Simulation summary

Formula; Symmetry; Case; Theory; Result; experiment
Nb2Co3Cu; R-3m; -; HSE06; volume 13 Å³/atom; -
AlCMo2 MAX phase; -; -; LDA; density of states within about 0.2 eV of the Fermi level 0.501 states/eV per atom; -
ordered NbS0.5Se0.5Te; P3m1; -; BEEF-vdW; volume 25 Å³/atom; -
rock-salt HfN; Fm-3m; +1.2% uniaxial strain along [111]; WC; "density of states within about 0.2 eV of the Fermi level 0.305 states/eV per atom; mean Fermi velocity 10.73 10⁵ m/s; energy relative to the unstrained cell 1.619 meV/atom; uniaxial stress, positive in tension 3.813 GPa"; -
Al2MoTi3; P4/mmm; -; r2SCAN; volume 16 Å³/atom; -
Ca2Cu3As; R-3m; -; TM; density of states within about 0.2 eV of the Fermi level 0.547 states/eV per atom; -
Co3Ir3Mo2; P-6m2; -; r2SCAN; computed band gap 0.0 eV; -
AsCu3S4; P-43m; +3% uniaxial strain along [001]; MACE-MPA-0 (machine-learned potential); volume 19 Å³/atom; unstrained AsCu3S4 (Pmn21): volume = 18.37 Å³/atom (diffraction)
InGaB4As6; Cm; -3% uniaxial strain along [001], other dimensions held; PBE0; computed band gap 1.4 eV; -
In2Al3N4P; I-4m2; -; HSE06; density of states within about 0.2 eV of the Fermi level 0.026 states/eV per atom; -
Ge3Mg2S6Zn; P2/m; at 3 GPa; PBEsol; volume 17 Å³/atom; -
O6Rb2RuSc; Fm-3m; on the lattice of K2ScRuO6; r2SCAN; "Poisson's ratio (Hill average) 0.259; longitudinal speed of sound in a polycrystal 7.402 km/s; transverse speed of sound in a polycrystal 4.220 km/s; elastic Debye temperature 599.3 K"; -